DFT results

Crystal  Space group  System  Functional  Remark  Formation energy per atom [eV/atom]  measured
trigonal Zr$_{2}$VSnSe$_{8}$  P$\bar{3}$m1  -  PBE+D3(BJ)  -  -0.89  -
hexagonal ReTi₃S₄Se₄  P6̄m2  -  PET-OMat-S (machine-learned potential)  doubtful: it includes the strain energy of another functional's geometry  -0.82  -
hexagonal TiReS$_{2}$Te$_{2}$  P$\bar{6}$m2  -  DFT-LDA  doubtful: it includes the strain energy of another functional's geometry  -0.62  -
tetragonal magnesium metagermanate  P4mm  -  PBE+D3(BJ)  -  -1.94  MgGeO3 (phase not stated): formation enthalpy -1208.3 kJ/mol (298 K)
NaPt3Al  P6/mmm  -  PET-MAD-S 1.6 (machine-learned potential)  -  -0.64  -
cubic dipotassium hexafluoronickelate  Fm$\bar{3}$m  -  DFT (PBEsol)  -  -2.37  formation enthalpy -1963 kJ/mol (at 298 K, by solution calorimetry)
monoclinic ordered W$_{0.5}$Mo$_{0.5}$O$_{3}$  P2$_{1}$/m  -  DFT-LDA  -  -2.47  -
orthorhombic YSc$_{2}$AlN$_{4}$  Pmm2  -  DFT (PBEsol)  -  -1.69  -
orthorhombic TlPI$_{4}$  Cmmm  -  PET-OMAD-S (machine-learned potential)  -  -0.30  -
monoclinic ordered InP$_{0.4}$As$_{0.6}$  C2  -  PET-OMat-S+D3(BJ) (machine-learned potential)  -  -0.17  -
Ti3C2Ge  P63/mmc  -  LAK  doubtful: it includes the strain energy of another functional's geometry  -0.87  -
InAlSe3  P63/mmc  -  DFT-LDA  -  -0.56  -
monoclinic Cd$_{3}$S$_{3}$O$_{10}$  P2$_{1}$  -  DFT (PBE)  doubtful: it includes the strain energy of another functional's geometry  -1.22  -
hexagonal ScMn$_{6}$Ge$_{6}$  P6/mmm  -  MACE-MPA-0 (machine-learned potential)  -  -0.36  -
Hf3Zr2N5  R-3m  -  r2SCAN meta-GGA  doubtful: it includes the strain energy of another functional's geometry  -1.91  -
monoclinic HfWV$_{2}$Si$_{4}$  Pm  -  PET-OMat-S (machine-learned potential)  -  -0.37  -
MgHfH3  Cmcm  -  DFT-LDA  doubtful: it includes the strain energy of another functional's geometry  -0.34  -
TaWMoP3  P-6m2  P-6m2 order with 14% unlike pairs  r2SCAN meta-GGA  -  -0.70  -
orthorhombic Nb$_{3}$Co$_{4}$Si$_{7}$  Cmcm  -  DFT (PBE)  -  -0.34  -
AuCuAl4  Cccm  -  PET-OMat-S (machine-learned potential)  -  -0.18  -
rhombohedral NbCu  R$\bar{3}$m  -  DFT (PBE)  doubtful: it includes the strain energy of another functional's geometry  0.26  -
cubic Pb$_{2}$ZrSnO$_{6}$  Fm$\bar{3}$m  -  DFT (PBE)  doubtful: it includes the strain energy of another functional's geometry  -1.91  -
In2GaAlP4  Pm  -  DFT (PBE)  -  -0.37  -
monoclinic Hf$_{2}$N$_{2}$O  C2/c  -  SCAN  doubtful: it includes the strain energy of another functional's geometry  -2.50  -
monoclinic hafnium(IV) silicate  P2  -  LAK  doubtful: it includes the strain energy of another functional's geometry  -3.34  HfSiO4 (I41/amd): formation enthalpy -2050 kJ/mol, or -3.542 eV/atom (powder, 298 K, drop solution calorimetry)
orthorhombic TaSi$_{2}$C$_{3}$  Imm2  -  rSCAN  doubtful: it includes the strain energy of another functional's geometry  -0.01  -
hexagonal BaAlPb  P$\bar{6}$m2  -  DFT (PBEsol)  -  -0.34  -
orthorhombic SbNbO$_{4}$  Cmmm  -  DFT (PBEsol)  -  -2.05  -
orthorhombic ordered Hf$_{0.5}$Ti$_{0.5}$GeO$_{4}$  C222  -  DFT (PBE)  -  -2.41  -
orthorhombic Ba$_{3}$Ti$_{2}$PbO$_{9}$  Cmmm  -  RPBE  -  -2.53  -
orthorhombic lanthanum indium oxide  Imma  -  SevenNet-0+D3(BJ) (machine-learned potential)  -  -2.61  -
Fe6CoNi  P4/mmm  -  DFT (PBEsol)  -  0.01  -